{"compound": "ordered Sc0.5In0.5N", "space_group": "R-3m", "system": "(0001) biaxial strain, ε = +0.75%", "method": "AM05", "volume per atom [Å³ per atom]": 12.1}
{"compound": "ZrTiGe2Si2", "space_group": "F222", "method": "PBE", "ΔH_f [eV atom⁻¹]": -0.48}
{"compound": "Na4FeO3", "space_group": "Cc", "system": "+2% uniaxial strain along [001], other dimensions held", "method": "PBEsol", "electron band mass [m_e]": 0.44}
{"compound": "CaHgAs", "space_group": "P6_3/mmc", "method": "LDA", "ΔH_f [eV atom⁻¹]": -0.73}
{"compound": "Ga3N3H2", "system": "sheet", "method": "PBE", "calculated E_g (direct) [eV]": 1.438}
{"compound": "ordered PtGe0.125Si0.875", "space_group": "Pm", "method": "PBE", "average Pt-site bond length (10 nearest neighbors) [angstrom]": 2.709}
{"compound": "Ge2Sb2Te5", "space_group": "Cm", "system": "(001) biaxial strain, ε = +1%", "method": "PBE", "distance from Sb to its farthest first-shell neighbor [angstrom]": 3.342, "strain component in the direction normal to (001) [%]": -0.320}
{"compound": "L12 YPt3", "space_group": "Pm-3m", "expt.": "volume 16.84 Å³/atom (diffraction)", "method": "SevenNet-0 (machine-learned potential)", "volume per atom [Å³ per atom]": 17.6}
{"compound": "ordered Ge0.4Si0.6", "space_group": "C2/m", "system": "(001) biaxial strain, ε = +1%", "method": "r2SCAN", "electron band mass [m_e]": 0.26}
{"compound": "Cr3Si", "space_group": "Pm-3n", "expt.": "density 6.46 g/cm³ (X-ray density), a = 4.558 Å (cubic)", "method": "PBEsol", "crystal density [g/cc]": 6.867, "average nearest-neighbor distance [angstrom]": 2.298, "a-axis lattice constant [angstrom]": 4.465, "average Cr-site bond length (14 nearest neighbors) [angstrom]": 2.595}
{"compound": "CdSn5S6", "space_group": "Cmm2", "method": "rev-vdW-DF2", "ΔH_f [eV atom⁻¹]": -0.43}
{"compound": "Pb2HfZrO6", "space_group": "P4/mmm", "method": "PBE", "remark": "doubtful", "directionally averaged hole effective mass (harmonic mean) [m_e]": 0.460}
{"compound": "Ru2Ni", "space_group": "P-3m1", "method": "r2SCAN", "volume per atom [Å³ per atom]": 12.8}
{"compound": "Cd2AsCl", "space_group": "P3m1", "method": "PBEsol0", "calculated E_g (direct) [eV]": 0.680}
{"compound": "In6P5Sb", "space_group": "Cm", "system": "under uniaxial strain of +1% in the [100] direction", "method": "PBEsol", "a-axis lattice constant [angstrom]": 18.62, "lattice constant b [angstrom]": 4.210, "c-axis lattice parameter [angstrom]": 8.453, "crystal density [g/cc]": 4.973, "average nearest-neighbor distance [angstrom]": 2.568, "shortest P–neighbor distance in the first coordination shell [angstrom]": 2.539}
{"compound": "ordered AlP0.5As0.5", "space_group": "R3m", "system": "lattice fixed to that of Ga2PAs", "method": "PBEsol", "directionally averaged hole effective mass (harmonic mean) [m_e]": 0.282, "Voigt–Reuss–Hill shear modulus [GPa]": 42.57, "modulus of elasticity (Hill average) [GPa]": 109.3, "elastic tensor component C11 [GPa]": 149.9, "elastic tensor component C12 [GPa]": 56.24}
{"compound": "MoS2", "system": "sheet, +1% uniaxial strain along the shortest lattice vector, other dimensions fixed", "method": "PBE", "electron band mass [m_e]": 0.44}
{"compound": "ordered ZnSe0.25S0.75", "space_group": "P-43m", "method": "PBEsol", "electron band mass [m_e]": 0.15}
{"compound": "InGaPSb", "space_group": "Pmm2", "system": "(001) biaxial strain, ε = -1%", "method": "CHGNet 0.3.0 (machine-learned potential)", "remark": "doubtful: it relaxed to a cell whose proportions differ from the given one's by over 8%", "volume per atom [Å³ per atom]": 27.2}
{"compound": "K2TaNbO6", "space_group": "P4/mmm", "method": "MACE-MPA-0 (machine-learned potential)", "volume per atom [Å³ per atom]": 13.2}
{"compound": "B2 ZrRu", "space_group": "Pm-3m", "method": "PET-OMat-S (machine-learned potential)", "Voigt–Reuss–Hill shear modulus [GPa]": 80.87, "modulus of elasticity (Hill average) [GPa]": 211.1, "elastic tensor component C11 [GPa]": 343.5, "elastic tensor component C12 [GPa]": 98.82, "elastic tensor component C44 [GPa]": 60.93, "Poisson's ratio (Hill)": 0.305}
{"compound": "Ba2YNbO6", "space_group": "Fm-3m", "system": "lattice fixed to that of Ba2ScNbO6", "method": "PBE", "lowest zone-centre optic mode frequency (negative when imaginary) [cm-1]": -122.7, "mean clamped-ion dielectric constant": 4.826, "n_avg (long-wavelength limit, mean over directions)": 2.197, "Δn (n_e − n_o)": 0.000}
{"compound": "CoAg", "space_group": "P-6m2", "system": "under uniaxial strain of -1% in the [11-20] direction", "method": "PBE", "total magnetic moment per atom [μB/atom]": 0.87}
{"compound": "SnGe", "space_group": "R-3m", "system": "+1.5% biaxial strain in the (0001) plane", "method": "LDA", "remark": "doubtful: the k-mesh, or the interpolation on it, may be too coarse", "DOS near E_F (about ±0.2 eV) [states/eV per atom]": 0.054}